Computed values

Compound; Space group; Case; Theory; Remark; Result; lab value
Au2PbSb2; Cmcm; -; optB88-vdW; -; DOS near E_F (about ±0.2 eV) 0.548 states/eV per atom; -
Ru2Cu; P4/mmm, No. 123; -; DFT-PBEsol; -; "DOS near E_F (about ±0.2 eV) 1.455 states/eV per atom; elastic constant C11 332.6 GPa; elastic constant C12 13.03 GPa; elastic constant C13 217.1 GPa; elastic constant C33 336.0 GPa; elastic constant C44 110.0 GPa"; -
Mo2O3S3; C2/m, No. 12; at 2.5 GPa; DFT (LDA); -; DOS near E_F (about ±0.2 eV) 0.352 states/eV per atom; -
CuAl2; I4/mmm, No. 139; +2.4% biaxial strain in the (001) plane, other dimensions held; DFT-r2SCAN; -; "DOS near E_F (about ±0.2 eV) 0.346 states/eV per atom; mean Fermi velocity ⟨v_F⟩ 11.68 10⁵ m/s; strain energy 12.22 meV atom⁻¹; average in-plane stress (tensile positive) 5.651 GPa"; -
Zr2CrN3; P-6m2, No. 187; at 4 GPa; DFT (LDA); -; DOS near E_F (about ±0.2 eV) 0.467 states/eV per atom; -
PtNiGe; P63/mmc; -; PBE+SOC; -; DOS near E_F (about ±0.2 eV) 0.602 states/eV per atom; -
Hg2PF; R3m; -; DFT-PBE; -; "DOS near E_F (about ±0.2 eV) 0.214 states/eV per atom; mean Fermi velocity ⟨v_F⟩ 4.798 10⁵ m/s"; -
HfSi4C3Ge2; I-4m2, No. 119; -1% uniaxial strain along [001]; TPSS; -; DOS near E_F (about ±0.2 eV) 0.275 states/eV per atom; -
CsHg4As3; P4/mmm; -; SCAN; -; DOS near E_F (about ±0.2 eV) 0.319 states/eV per atom; -
NbNBr; Pmn21; +0.5% uniaxial strain along [100]; rev-vdW-DF2; -; "DOS near E_F (about ±0.2 eV) 0.473 states/eV per atom; strain energy 0.263 meV atom⁻¹; uniaxial stress (+ tensile, − compressive) 0.690 GPa"; -
FeNiB2; I-4m2; -3.6% biaxial strain in the (001) plane; DFT-r2SCAN; -; "DOS near E_F (about ±0.2 eV) 0.425 states/eV per atom; spin polarization P close to the Fermi level 4.67 %; maximum local spin moment 1.662 Bohr magnetons"; -
ordered PdGe0.5Si0.5; Pmn21, No. 31; +1.5% biaxial strain in the (001) plane; DFT-PBE; -; "DOS near E_F (about ±0.2 eV) 0.243 states/eV per atom; strain energy 3.825 meV atom⁻¹; average in-plane stress (tensile positive) 2.469 GPa"; -
CuInAsCl; I212121, No. 24; +2% biaxial strain in the (100) plane; DFT-PBEsol; doubtful; DOS near E_F (about ±0.2 eV) 0.025 states/eV per atom; -
Ga2NAs; R3m, No. 160; -; DFT-PBEsol; -; DOS near E_F (about ±0.2 eV) 0.089 states/eV per atom; -
Ga2NP; P-3m1; on the lattice of Al2NP; rev-vdW-DF2; -; "DOS near E_F (about ±0.2 eV) 0.292 states/eV per atom; mean Fermi velocity ⟨v_F⟩ 10.09 10⁵ m/s"; -
ZnCu2SnO4; P4mm, No. 99; at 3 GPa; DFT (LDA); doubtful; DOS near E_F (about ±0.2 eV) 0.337 states/eV per atom; -
Sn9Si; R3m; -; DFT-PBE; doubtful; DOS near E_F (about ±0.2 eV) 0.062 states/eV per atom; -
HfTaMo2; P4/mmm, No. 123; -; DFT-PBE; -; "DOS near E_F (about ±0.2 eV) 1.138 states/eV per atom; mean Fermi velocity ⟨v_F⟩ 4.907 10⁵ m/s"; -
WSnTe4; P3m1, No. 156; -; DFT (LDA); -; DOS near E_F (about ±0.2 eV) 0.714 states/eV per atom; -
K2BiNbS6; P4/m, No. 83; at 6 GPa; DFT-PBE; doubtful; DOS near E_F (about ±0.2 eV) 0.123 states/eV per atom; -
RuNi2Si6; P-3m1, No. 164; -; rSCAN; -; DOS near E_F (about ±0.2 eV) 0.229 states/eV per atom; -
NbW2Ge6; C222, No. 21; -; RPBE; -; DOS near E_F (about ±0.2 eV) 0.330 states/eV per atom; -
ZrTaC2; R-3m, No. 166; -; DFT (LDA); -; "DOS near E_F (about ±0.2 eV) 0.284 states/eV per atom; mean Fermi velocity ⟨v_F⟩ 7.172 10⁵ m/s"; -
LaIrIn5; P4/mmm, No. 123; -0.8% biaxial strain in the (001) plane; DFT-PBEsol; -; "DOS near E_F (about ±0.2 eV) 0.324 states/eV per atom; strain energy 1.403 meV atom⁻¹; average in-plane stress (tensile positive) -1.184 GPa"; -
LiZrNbAg; Pmm2, No. 25; +2% biaxial strain in the (100) plane, other dimensions held; PBEsol+D3(BJ)-ATM; -; "DOS near E_F (about ±0.2 eV) 0.915 states/eV per atom; average in-plane stress (tensile positive) 4.199 GPa"; -
B1 ScN; -; +1.12% shear strain between [110] and [001]; DFT-PBEsol; -; "DOS near E_F (about ±0.2 eV) 0.031 states/eV per atom; strain energy 0.740 meV atom⁻¹; shear stress τ 1.899 GPa"; -
fcc Co; -; -; DFT (LDA); -; "DOS near E_F (about ±0.2 eV) 1.235 states/eV per atom; mean Fermi velocity ⟨v_F⟩ 3.512 10⁵ m/s; spin polarization P close to the Fermi level -72.03 %; maximum local spin moment 1.612 Bohr magnetons"; Co (cubic close-packed (fcc), nanocrystalline, Fm-3m): ordered moment 1.8 μB (film, 21.6 nm, for Co, 300 K, SQUID magnetometry)
TiAg; Pm-3m, No. 221; on the lattice of LuAg; WC; -; "DOS near E_F (about ±0.2 eV) 1.213 states/eV per atom; mean Fermi velocity ⟨v_F⟩ 2.682 10⁵ m/s; spin polarization P close to the Fermi level 27.81 %; VRH shear modulus G 9.76 GPa; polycrystalline Young's modulus (Hill) 26.03 GPa; elastic constant C11 26.45 GPa"; -
Li3Ag3PAs; P3m1, No. 156; -; RPBE; -; DOS near E_F (about ±0.2 eV) 0.041 states/eV per atom; -
AlB3N2P2; Pmm2, No. 25; -; rVV10; doubtful; DOS near E_F (about ±0.2 eV) 0.109 states/eV per atom; -
B2 RhAl; Pm-3m; -; PBEsol+SOC; doubtful; "DOS near E_F (about ±0.2 eV) 0.276 states/eV per atom; mean Fermi velocity ⟨v_F⟩ 4.828 10⁵ m/s"; -
ReSSe; -; sheet; LDA (VWN); -; DOS near E_F (about ±0.2 eV) 0.694 states/eV per atom; -